DFT (PBE) predicts that Ge substituting for Sb in Hf6NiSb2 (P31m) (1 in 6) has a density of states within about 0.4 eV of the Fermi energy of 0.661 states/eV per atom.

DFT (PBE) predicts that W2MoO9 (P-3m1) (remark: doubtful: it includes the strain energy of another functional's geometry) has a heat of formation of -2.1 eV atom⁻¹.

PBE0@PBE gives the (11-20) surface of CaCd2As2 (P-3m1) (8.9-Å-thick slab) a calculated minimum direct band gap of 1.513 eV.

DFT (PBEsol) predicts that SnGeS2Se2 (C2) (remark: doubtful) has a harmonic mean of the directional hole effective masses of 0.706 mₑ.

DFT (r2SCAN) gives a neutral As vacancy (site 3 of 3) in Al2AsSb (P3m1) (48-atom cell, from the pure elements) (remark: doubtful: it includes the strain energy of another functional's geometry) an E_form of 4.1 eV.

DFT (PBE) predicts that substitutional boron on the carbon site (B_C) (next to 3 Hf and 3 Ti) in Hf2TiC3 (P-3m1) (on 1 of 12 sublattice sites) has a density of states within about 0.4 eV of the Fermi energy of 0.188 states/eV per atom.

DFT (r2SCAN) gives the (0001) surface of beta-tin nitride (P63/m) (6.9-Å-thick slab) a calculated minimum direct band gap of 0.623 eV. When bulk Sn3N4 (γ, spinel, Fd-3m) is measured, the band gap is 1.55 eV.

DFT (PBE) predicts that the (0001) surface of Mg3Au (P63/mmc) (8.5-Å-thick slab) has a mean nearest-neighbour distance of 2.787 Å, a distance between the top and bottom atomic planes of the slab of 6.944 Å and a smallest interatomic separation of 2.726 Å.

DFT (r2SCAN) gives Ge6SeTe5 (Cm) an a of 7.743 Å, a unit-cell edge length b of 4.149 Å and a unit-cell edge length c of 20.42 Å.

SevenNet-0 (machine-learned potential) predicts that Mg5ZnO6 (Cmmm) has a volume per atom of 10 Å^3/atom.

DFT-LDA gives Fe substituting for Cu (next to 2 Ag, 6 Cu and 4 Sn) in AgCu2Sn (P21/m) (25% Fe) an a of 4.772 Å, a unit-cell edge length b of 4.312 Å, a unit-cell edge length c of 5.703 Å, a doped-site bond distance d_avg, averaged over the 12 nearest neighbours of 2.695 Å and a relative variation of the volume per atom of -0.856 %.

DFT (PBEsol) predicts that Ta8Co3Ni (P422) (remark: doubtful: it includes the strain energy of another functional's geometry) has a heat of formation of -0.3 eV atom⁻¹.

DFT (r2SCAN) predicts that SnGeS3Se (P1) has an orientationally averaged electronic relative permittivity εr,∞ of 5.486 and an orientationally averaged refractive index in the long-wavelength limit of 2.342.

DFT-LDA gives the (11-20) surface of Ga2AlP3 (P3m1) (7.8-Å-thick slab) an ionization potential of 5.7 eV.

DFT-LDA gives neutral antisite tin on the selenium sublattice (Sn_Se) in PbSnSSe (R3m) (28 atoms/cell) a calculated gap between the highest occupied and lowest unoccupied levels of 0.000 eV.

DFT (PBEsol) predicts that the (11-20) surface of HfSiC2 (P3m1) (5.0-Å-thick slab) has an ionization potential of 3.7 eV.

DFT (PBE) predicts that substitutional scandium on the calcium site (Sc_Ca) in Li4CaCdGe2 (R-3m) (on 1 of 4 sublattice sites) has a density of states within about 0.4 eV of the Fermi energy of 0.268 states/eV per atom.

rev-vdW-DF2 gives germanium carbide (P63/mmc) an a of 3.232 Å, a unit-cell edge length c of 7.172 Å, a D_calc of 4.333 g/cm3, a mean nearest-neighbour distance of 1.866 Å and an average layer-to-layer distance of 3.586 Å.

DFT (PBE) gives α-quartz GeO2 (P3221) a heat of formation of -1.6 eV atom⁻¹. As measured, it has a formation enthalpy of -554.6 kJ/mol (at 298 K, by fluorine reaction calorimetry).

PBE+D3(BJ) gives Bi2Nb2Te3Se5 (Pm) a heat of formation of -0.4 eV atom⁻¹.

rev-vdW-DF2 predicts that SnGeSe2 (Pmc21) has a heat of formation of -0.4 eV atom⁻¹.

DFT (PBE) predicts that substitutional bismuth on the tin site (Bi_Sn) in Si2GeSn (R3m) (on 1 of 7 sublattice sites) has an a of 4.121 Å, a unit-cell edge length c of 20.44 Å, a doped-site bond distance d_avg, averaged over the 4 nearest neighbours of 2.718 Å and a relative variation of the volume per atom of 0.952 %.

DFT (PBEsol) gives the (0 0 1) surface of MnP-type palladium monosilicide (Pnma) (15.2-Å-thick slab) an E_surf of 1.8 J/m².

DFT (PBE) gives a neutral Na vacancy (14-fold site) in NaPt3B (P6/mmm) (30-atom cell) a density of states within about 0.4 eV of the Fermi energy of 0.301 states/eV per atom.

DFT (r2SCAN) predicts that the (1 0 0) surface of SnGeO4 (I-4m2) (3.9-Å-thick slab) has an E_vac − E_CBM of 5.1 eV.

MEAM (force field) predicts that the (0 0 1) surface of Fe2Co (Fmmm) (12.1-Å-thick slab) has an E_surf of 2.4 J/m².

MACE-MPA-0 (machine-learned potential) gives Sb2Ga2Se4TeS (Pm) (remark: doubtful: it includes the strain energy of another functional's geometry) an excess enthalpy over a mechanical mixture of Pm SbGaSe2Te and Pm SbGaSe2S of 22.72 meV atom⁻¹.

PBE+D3(BJ) predicts that a two-dimensional crystal of BiSbI6 (P312) (thickness 1 layer) has an E_vac − E_CBM of 3.9 eV.

HSEsol predicts that a sheet of MnPtSe3S (remark: doubtful) has an E_vac − E_CBM of 5.5 eV.

PET-MAD-S 1.6 (machine-learned potential) gives the (0001) surface of hcp rhodium metal (8.8-Å-thick slab) an E_surf of 2.3 J/m².

vdW-DF-cx predicts that Co3NiH4 (Pm-3m) has a density of states within about 0.4 eV of the Fermi energy of 0.829 states/eV per atom, a spin polarization near the Fermi level of -59.26 % and a highest spin magnetic moment among all atomic sites of 0.979 μB.

PBE+D3(BJ) gives a neutral vacancy on the iodine sublattice (V_I) in antimony selenoiodide (Pnma) (24 atoms/cell) a mean radial displacement of the defect's first coordination shell (positive outward) of -0.140 Å and a largest displacement of a host atom of 0.207 Å.